First-principles data

DFT (r2SCAN) gives Al$_{3}$In$_{4}$Sb$_{7}$ in No. 160 (under biaxial strain of +3% in the (0001) plane, other dimensions fixed) an energy relative to the unstrained cell of 20.12 meV/atom and a mean in-plane stress, positive in tension of 3.068 GPa.

LAK gives Co$_{6}$MoW in No. 187 (remark: doubtful) a density of states within about 0.2 eV of the Fermi level of 0.398 states/eV per atom, a spin polarisation near the Fermi level of 17.58 % and a largest spin moment on one atom of 1.139 μB.

hybrid DFT (HSE06) gives Pt6Ni5Si in Cmmm a density of states within about 0.4 eV of the Fermi level of 0.257 states/eV per atom, a spin polarisation near the Fermi level of -14.66 % and a largest spin moment on one atom of 1.323 μB.

TM gives MnNbC in No. 189 a density of states within about 0.2 eV of the Fermi level of 0.570 states/eV per atom.

HSE06+D3 predicts that cinnabar (HgS) has a computed band gap of 2.58 eV. Measurements on HgS (P3221) find a band gap of 2.0 eV.

rMS-RPBEl gives CrRePt6 in P4/mmm a formation energy of -0.16 eV per atom.

rev-vdW-DF2 gives CrCu$_{2}$Cl$_{6}$ in No. 146 a magnetic moment of 0.22 μB per atom.

DFT (r2SCAN) predicts that NbTaBa$_{2}$O$_{7}$ in No. 38 (with the lattice vectors of Sr$_{2}$TaNbO$_{7}$) has a hole mass (harmonic mean over directions) of 1.644 m_e.

DFT (r2SCAN) predicts that CdCsCO$_{3}$F in No. 187 has an electron effective mass of 0.41 electron masses.

OFR2 gives MgAu5P in P4/mmm a formation energy of -0.12 eV per atom.

DFT (PBEsol) predicts that Zr$_{3}$O in No. 182 has a formation energy of -1.47 eV per atom.

WC predicts that Au$_{2}$Cu$_{2}$AgCo$_{3}$ in No. 160 has a density of states within about 0.2 eV of the Fermi level of 1.033 states/eV per atom, a spin polarisation near the Fermi level of -68.96 % and a largest spin moment on one atom of 1.853 μB.

hybrid DFT (HSE06) gives MnPtCo$_{2}$ in No. 47 (remark: not the ground state) a computed band gap of 0.00 eV.

DFT (r2SCAN) gives Hg5ZnS2Te4 in P3m1 (+1% uniaxial strain along [1-100]) a lattice constant a of 4.475 Å, a lattice constant c of 21.75 Å, a density of 7.287 g/cm³, a mean distance to the nearest neighbour of 2.648 Å, a shortest distance from Hg to its first shell of neighbours of 2.543 Å and a longest distance from Hg to its first shell of neighbours of 2.832 Å.

MS2 predicts that Ta$_{2}$CaKO$_{6}$ in No. 225 (with the lattice vectors of KBaTa$_{2}$O$_{6}$) has a density of states within about 0.2 eV of the Fermi level of 0.170 states/eV per atom.

SevenNet-l3i5 (machine-learned potential) predicts that Co$_{7}$Mn in No. 123 has a bulk modulus of 154 GPa.